Crystal; Symmetry; Case; measured; Method; Remark; Result
IrPtGe2; Pmn21; (100) surface, 7.3 Å film; -; PBE; -; density of states within about 0.4 eV of the Fermi energy 0.510 states/eV per atom
orthorhombic ordered MoSe₁.₅Te₀.₅; Pmc2₁; two-dimensional crystal, N = 2 layers; -; PBE; doubtful; ionization potential 4.5 eV
Al1 Pt1; -; (001)-oriented slab, thickness ~7 Å, Ni replacing the outermost Al atoms; -; PBEsol; -; net magnetization 0.0 μB/atom
half-Heusler HfPtGe; F4̄3m; -; -; PBEsol; -; formation energy -1.0 eV/atom
trigonal C3 Nb1 Ta1 V1; P3m1; -; -; PBEsol; -; density of states within about 0.4 eV of the Fermi energy 0.427 states/eV per atom
fcc Pd (111); -; film thickness 9.0 Å; work function = 5.55 eV ((111) face); PBEsol; -; workfunction 5.4 eV
YPtGa; P-62m; (10-10) surface, 12.6 Å film; -; r2SCAN; -; density of states within about 0.2 eV of the Fermi energy 0.634 states/eV per atom
cubic Cs2 F6 Pd1 (110); Fm3̄m; film thickness 6.3 Å; -; PBE; -; EA 4.7 eV
monoclinic Al2 Cu1; P2/m; -; -; r2SCAN; -; density of states within about 0.2 eV of the Fermi energy 0.273 states/eV per atom
tetragonal Al5 Co2 Cu2 Pt1; P4mm; -; -; PBEsol; -; "lattice constant a 2.888 Å; c 15.02 Å"
monoclinic ordered Bi₂S₁.₅Se₁.₅; C2/m; two-dimensional crystal, layer number N = 1; -; PBE0@PBE; -; ionization potential 6.8 eV
cubic Ag1 Cu4 Zr1; F4̄3m; substitutional W on the Zr site, 1 in every 4 substituted; -; PBE; doubtful: it includes the strain energy of another functional's geometry; energy of substitution 3.3 eV
SrTiNi2Sb2; R3m; neutral Ni-on-Sb antisite (4-fold site), 24-atom cell, from the pure elements; -; PBEsol; -; formation energy E_f 3.0 eV
MgZn2Te3; Imm2; -; -; r2SCAN; -; "lattice constant a 4.393 Å; unit cell dimension b 13.22 Å; c 6.252 Å"
monoclinic As2 Mo1 (100); C2/m; film thickness 11.9 Å; -; PBEsol; -; "avg. NN distance rNN 2.543 Å; vertical distance between the film's topmost and bottommost nuclei 10.13 Å; minimum atomic pair distance r_min 2.487 Å"
CaMg2Sb2; P-3m1; (0001) surface, 22.4 Å film; -; HSE06@PBE; -; EA 2.4 eV
Cs2LiGaH5F; Cm; -; -; PET-MAD-S 1.6 (machine-learned potential); -; ω_max(Γ) of the simulation cell 1685 1/cm
monoclinic Mg1 O3 Si1; C2/m; -; Mg1 O3 Si1 (enstatite, Pbca): band gap = 8.8 eV (300 K, normal-incidence specular reflectance); mBJ; -; calculated Eg 6.2 eV
cubic Al (111); Fm3̄m; film thickness 16.3 Å; -; PBE; -; "avg. NN distance rNN 2.858 Å; vertical distance between the film's topmost and bottommost nuclei 14.15 Å; minimum atomic pair distance r_min 2.858 Å"
tetragonal Li1 O2 Ti1 (001); I4₁/amd; film thickness 4.2 Å; -; SevenNet-l3i5 (machine-learned potential); -; surface energy σ 0.8 J/m^2
MoPt2-type VNi₂ (110); -; film thickness 10.2 Å; -; LDA; doubtful: it includes the strain energy of another functional's geometry; surface energy σ 3.0 J/m^2
Cd2Mn3O8; P63mc; F substituting for O (next to 3 Mn), 1 in 16; -; PBE; -; energy of substitution -0.6 eV
Li; Im-3m; neutral Li interstitial, 54-atom cell; -; PBE; -; density of states within about 0.4 eV of the Fermi energy 0.474 states/eV per atom
orthorhombic WP₂; -; -; -; PET-OMat-S (machine-learned potential); -; formation energy -0.4 eV/atom
Nb8C3N3; C222; -; -; PET-OMAD-S (machine-learned potential); -; V/N 12 A^3/atom
monoclinic Cl2 Sc1 Y1; P2/m; two-dimensional crystal, layer number N = 1; -; LDA; -; density of states within about 0.2 eV of the Fermi energy 1.067 states/eV per atom
P-AuBr; -; two-dimensional crystal, N = 4 layers; -; revTPSS; doubtful; hole eff. mass (directional harmonic avg.) 0.408 m0
rhombohedral Ca3 La3 Pb2; R3̄m; -; -; r2SCAN; -; V/N 33 A^3/atom
orthorhombic ordered Ga₀.₆Al₀.₄Sb (100); Imm2; film thickness 8.7 Å; -; PBEsol; -; ionization potential 4.7 eV
WSeTe; P63mc; sheet, 2 layers; -; r2SCAN; doubtful; EA 4.6 eV
BaSrO2; P4/mmm; (110) surface, 10.9 Å film; -; PBE; -; ionization potential 3.1 eV
trigonal La1 O3 Y1 (112̄0); P3̄m1; film thickness 5.6 Å; -; MACE-MPA-0 (machine-learned potential); -; surface energy σ 1.2 J/m^2